crystal, space group, theory, remark, result, experimental value
Ni1 S14 Si2 Y6, "P3, trigonal", HSE06 hybrid DFT, -, calculated min. direct gap 3.05 eV, -
BaPtTeO6, P312, HSE06 hybrid DFT, -, calculated min. direct gap 3.96 eV; calculated Eg (with SOC) 3.77 eV, -
neodymium tantalum oxide NdTa3O9, "P2_1/m, monoclinic", HSE06 hybrid DFT, 4f levels left out, calculated min. direct gap 4.26 eV, -
MgZn3Te4, P-43m, HSE06 hybrid DFT, -, calculated min. direct gap 2.37 eV, "MgZn3Te4 (alloy, F-43m): band gap 2.4 eV (UV-vis-NIR transmittance)"
GaAl2P3, Cc, HSE06+D3, -, calculated min. direct gap 2.58 eV; volumetric mass density 3.02 g/cm3; decomposition energy (negative if stable) 4 meV/atom, -
zinc platinum oxide ZnPt3O6, "Cmmm, orthorhombic", r²SCAN+U, -, calculated min. direct gap 0.56 eV, -
Ag1 F6 Ge1 Li1, "P-31c, trigonal", HSE06 hybrid DFT, -, calculated min. direct gap 4.62 eV, -
As1 Nb1 O5, "P4/n, tetragonal", HSE06 hybrid DFT, -, calculated min. direct gap 4.97 eV; calculated Eg (with SOC) 4.74 eV, -
CuZn2AlS4, I-42m, HSE06 hybrid DFT, -, calculated min. direct gap 3.14 eV, -
GeSiTe3, P21/c, HSE06 hybrid DFT, -, calculated min. direct gap 1.04 eV, -
RbSeO2F, Pnma, PBE0, -, calculated min. direct gap 5.99 eV; volumetric mass density 3.49 g/cm3; decomposition energy (negative if stable) 11 meV/atom, -
lutetium molybdenum oxide LuMoO4, "C2/c, monoclinic", r²SCAN0, -, calculated min. direct gap 2.67 eV; volumetric mass density 8.00 g/cm3; decomposition energy (negative if stable) -32 meV/atom, -
MgZnSnO4, Imma, HSE06 hybrid DFT, -, calculated min. direct gap 3.98 eV, -
I1 In1 S1, "P2_1/c, monoclinic", HSE06 hybrid DFT, -, calculated min. direct gap 2.94 eV; calculated Eg (with SOC) 2.72 eV; volumetric mass density 3.94 g/cm3; decomposition energy (negative if stable) -4 meV/atom, "I1 In1 S1 (tetragonal): density 4.11 g/cm³ (experimental density, not X-ray)"
As1 P3 Sn2 Zn2, "C2, monoclinic", HSE06 hybrid DFT, -, calculated min. direct gap 1.40 eV, -
K1 Li1 O5 Si2, "P2_1, monoclinic", HSE06 hybrid DFT, -, calculated min. direct gap 6.72 eV, -